Within r²SCAN+U, LaV(PO4)2 (C2) is found to have a volume per atom of 12.6 Å^3/atom.

Na2PtH4 (I4/mmm) was studied in r²SCAN, where its volume per atom equals 12.8 Å^3/atom. Experimentally, it has a volume of 13.49 Å³/atom (diffraction).